With DFT-r2SCAN, we obtain for Sr3BaCl8 (space group Pm-3m, no. 221) a hole effective mass (harmonic mean over directions) of 1.125 mₑ, a frequency of the highest optical mode at Γ in the computed cell of 210.1 cm^-1 and a mixing enthalpy with respect to Fm-3m SrCl2 and Fm-3m BaCl2 of 6.526 meV per atom.
Calculations on InGa2Al2N5 (space group R3m) with DFT-PBEsol yield an average volume per atom of 11.8 Å^3/atom.
With SevenNet-l3i5 (machine-learned potential), we obtain for RhNiBaGe2 (space group I-4m2, no. 119) (remark: doubtful: it relaxed to a cell whose proportions differ from the given one's by over 8%; without LO-TO splitting) a top zone-centre optical mode of 249 cm^-1.
With DFT-r2SCAN, we obtain for Cd2SeO (space group Cm, no. 8) a bulk elastic modulus of 60 GPa.
With vdW-DF3-opt1, we obtain for AgPt (space group P-6m2, no. 187) a mean density of states in a window of roughly ±0.2 eV centred on EF of 0.409 states/eV per atom and a mean Fermi velocity ⟨vF⟩ of 8.586 10⁵ m/s.
With DFT-r2SCAN, we obtain for CdIn2SnO6 (space group R3) (+3% uniaxial strain along [1-100], other dimensions held) a lowest zone-center optical phonon frequency (negative if imaginary) of 97.95 cm^-1, a mean electronic dielectric constant ε∞ of 4.585 and a mean long-wavelength refractive index of 2.141.
Calculations on KRb4H5 (space group R-3m, no. 166) with evGW@r2SCAN yield a calculated band-gap energy of 6.42 eV.
With DFT-PBEsol, we obtain for PtK2Br4 (space group P4/mmm, no. 123) a formation enthalpy of -1.24 eV/atom. As measured, PtK2Br4 (P4/mmm) has a formation enthalpy of -915.2 kJ/mol (298.15 K, National Bureau of Standards selected thermochemical value).
With DFT-PBEsol, we obtain for HfBaAs2O8 (space group C2/m, no. 12) (at the lattice parameters of BaTiAs2O8) a calculated band-gap energy of 4.15 eV.
With SevenNet-0+D3(BJ) (machine-learned potential), we obtain for TeOF2 (space group Pca21) (remark: without LO-TO splitting) a top zone-centre optical mode of 688 cm^-1.
Calculations on HfTiGeSi3 (space group C2) with DFT-PBEsol yield a bulk elastic modulus of 142 GPa.
With DFT-r2SCAN, we obtain for Ga5ScN6 (space group Cm, no. 8) a D_calc of 5.570 g/cm^3, an avg. NN distance rNN of 1.956 Å, a unit-cell parameter a of 5.583 Å, a lattice constant b of 9.694 Å, a cell parameter along the c axis of 5.580 Å and a conventional unit cell angle β of 109.5 degrees.